Computed values

Compound	Symmetry	Case	measured	Theory	Result
CaMnSiH	P4/nmm	-	-	r2SCAN meta-GGA	heat of formation -0.46 eV/atom
KHg₂AlS₄	I4̄2m	-	-	r2SCAN+rVV10	magnetization M 0.00 μ_B/atom
AgHg₂InS₄	I4̄2m	-	-	r2SCAN meta-GGA	heat of formation -0.39 eV/atom
ordered Zr₀.₅Ti₀.₅O₂	P2/c	-	Zr0.5Ti0.5O2 (alloy, Pbcn): band gap = 3.65 eV (diffuse reflectance at room temperature)	HSE06 hybrid DFT	theoretical minimum direct band gap 5.09 eV
Zn(OH)F	P212121	-	-	HSE06 hybrid DFT	heat of formation -1.75 eV/atom
Ta₂Mn₂Co₃NiSb₄	C2	-	-	r2SCAN meta-GGA	largest atomic magnetic moment 4.01 μB; μ0M 0.51 T; unsigned degree of spin polarisation at EF 100 %; ferromagnetic stabilization energy relative to the lowest competing magnetic order 56 meV per magnetic atom
tetragonal scheelite bismuth vanadate	I4₁/a	-	-	r2SCAN+U	magnetization M 0.00 μ_B/atom
GeS	Pmn21	-	GeS (phase not stated): band gap = 1.65 eV (indirect, bulk)	r2SCAN+rVV10	theoretical band gap Eg 0.74 eV
(100) Ti₃CuAu₂ surface	Pmma	-	-	DFT (PBEsol)	surface energy γ 1.88 J/m2
Ir₂InB	P6̄2m	-	-	r2SCAN meta-GGA	heat of formation -0.29 eV/atom
KLi₂Ti₄Si₈O₂₄	P1̄	-	-	r2SCAN meta-GGA	shear modulus μ 28 GPa; Young's modulus 72 GPa
Li₃Mg₂Be₂Al₃S₁₀	P2₁	-	-	r2SCAN meta-GGA	heat of formation -1.42 eV/atom
(211) RbGa₃O₅ surface	Pmma	-	-	r2SCAN meta-GGA	surface energy γ 1.08 J/m2
SbS	C2/c	-	-	DFT (PBEsol)	heat of formation -0.20 eV/atom
Lu2W3O12	R-3c	start: r²SCAN	-	GW (G₀W₀@r2SCAN)	theoretical band gap Eg 7.62 eV
Ba₂CuPaO₆	Fm3̄m	-	-	r2SCAN meta-GGA	crystallographic density Dx 7.59 g/cm³; formation energy ΔEcp relative to the most competing phases 25 meV/atom; cohesive energy 5.92 eV/atom